Computed values

Compound; Symmetry; System; Functional; Remark; Result; measured
SnSi3; R-3m; -; r²SCAN+SOC; -; N(E) within ~0.4 eV of EF 0.073 states/eV per atom; -
Heusler InMnNi2; -; (110) facet, 8.4-Å-thick slab; DFT-PBEsol; -; total magnetic moment per atom 1.08 μ_B/atom; -
C40 chromium disilicide; -; point defect P(Si), 1/18 substitution; DFT (LDA); doubtful: the moment doesn't fit the electron count, so bands are partly filled on this k-mesh; calculated energy gap between occupied and unoccupied states 0.000 eV; -
Co2Si2Zr; No. 139; (100) facet, 7.4-Å-thick slab; DFT-PBEsol; -; work function 4.60 eV; -
ordered Hf1.5Zr0.5N; No. 38; -; DFT (LDA); -; N(E) within ~0.4 eV of EF 0.453 states/eV per atom; -
rutile-type palladium difluoride; -; -; DFT-PBE; -; volume per atom 14.1 Å³/atom; volume = 13.87 Å³/atom (diffraction)
InMo3Se3; No. 176; (0001) facet, 6.7-Å-thick slab; DFT-r2SCAN; doubtful: it includes the strain energy of another functional's geometry; specific surface energy 0.96 J/m2; -
PbSe2Sn; No. 123; -; AM05; -; volume per atom 27.6 Å³/atom; -
CdHg2Se6Zn3; No. 8; (010) facet, 12.7-Å-thick slab; PBEsol+D3; doubtful: it includes the strain energy of another functional's geometry; specific surface energy 0.45 J/m2; -
Si4TiW; No. 22; (110) facet, 6.1-Å-thick slab; DFT-PBE; -; N(E) within ~0.2 eV of EF 0.626 states/eV per atom; -
ordered Sn0.5Ge0.5Se0.5Te0.5; No. 160; (11-20) facet, 4.2-Å-thick slab; DFT-r2SCAN; -; "average distance from each atom to its closest neighbor 2.675 Å; vertical distance between the film's topmost and bottommost nuclei 2.007 Å; minimum nearest-neighbour distance 2.598 Å"; -
Mo3Te3Tl; No. 176; (10-10) facet, 8.4-Å-thick slab; HSEsol; -; calculated bandgap energy 0.00 eV; -